HSE06 predicts that TaCu6Al in P4/mmm (on the lattice of TaPd6Al) has a computed band gap of 0.00 eV.

HISS gives Al4PAsSb2 in #25 a computed band gap of 1.81 eV.

PBEsol gives Ti3SnCGe3 in #156 a computed band gap of 0.00 eV.

HISS gives AlAuCu6 in #187 a computed band gap of 0.00 eV.

PBEsol+SOC predicts that Mg3SSe2 in #71 (under biaxial strain of +2% in the (001) plane, other dimensions fixed) has a computed band gap of 1.83 eV.

BLYP gives calcium hexafluoroplumbate(IV) in #225 (P = 6 GPa) a computed band gap of 3.78 eV.

HSE06 predicts that Mg2NiIr in Fm-3m has a computed band gap of 0.00 eV.

HSE12 gives MgZn2S3 in P3m1 a computed band gap of 3.93 eV.

r²SCAN predicts that Rh2TiGe2 in #139 ((001) in-plane biaxial strain of +1%) has a computed band gap of 0.00 eV.

HSE06 gives Cu2GaS3 in Cm a computed band gap of 0.00 eV.

r²SCAN predicts that HfTeH2 in #160 has a computed band gap of 0.55 eV.

MS2 predicts that MoTiW2Te8 in #156 has a computed band gap of 0.00 eV.

In the lab, CdTe (hexagonal, P63mc) shows an optical gap of 1.41 eV (SILAR-grown polycrystalline film, 272 nm thick, grain size about 22 nm). GLLB-SC predicts that wurtzite CdTe in P63mc (at 8 GPa) has a computed band gap of 1.93 eV.

HISS gives Sb2OSe2 in #12 a computed band gap of 1.63 eV.

r2SCAN+D3(BJ) gives Sn3ZrSe8 in #10 a computed band gap of 0.00 eV.

Experiment gives unstrained RuB2 (Pmmn) a band gap of 0 eV (a metal, no gap). HSE06 gives ruthenium diboride in #59 (+2.25% shear, axes [001] and [100]) a computed band gap of 0.00 eV.

PBEsol gives AlCoCaSr in #8 a computed band gap of 0.00 eV.

revPBE0 predicts that Zn3CdS3Te in #8 has a computed band gap of 1.92 eV.

TPSSh predicts that CaSr2BaSe4 in #65 ((010) in-plane biaxial strain of +1.5%) has a computed band gap of 2.78 eV.

DD-RSH-CAM gives ScAl3N4 in Pm (+3% biaxial strain in the (100) plane) a computed band gap of 4.82 eV.

DD-r2SCANH gives GaYF6 in #225 ((001) in-plane biaxial strain of +1%) a computed band gap of 12.98 eV.

HSE06 predicts that PtAg7 in #225 has a computed band gap of 0.00 eV.

HSE06 gives IrNi3Ta2 in #166 a computed band gap of 0.00 eV.

HSE06 predicts that HfTaNbC3 in P3m1 has a computed band gap of 0.00 eV.

AM05 gives Ga3In2NAs4 in #160 a computed band gap of 0.00 eV.

HSE06@PBE gives lead(IV) fluoride in #139 ((001) in-plane biaxial strain of +0.5%) a computed band gap of 3.69 eV.

r2SCANh predicts that CrTiSi3C5 in P3m1 (+0.5% biaxial strain in the (0001) plane) has a computed band gap of 0.78 eV.

evGW0@r2SCAN predicts that Cd4SrO5 in I4/m has a computed band gap of 1.24 eV.

vdW-DF3-opt2 gives PtSn2SSe5 in #156 a computed band gap of 0.00 eV.

LDA gives ordered Sc0.75In0.25N in #123 (+1.5% uniaxial deformation along [001]) a computed band gap of 0.16 eV.

SCAN predicts that Ba4H4At3I in #107 has a computed band gap of 3.10 eV.

SCAN gives NiTiGe in #62 a computed band gap of 0.00 eV.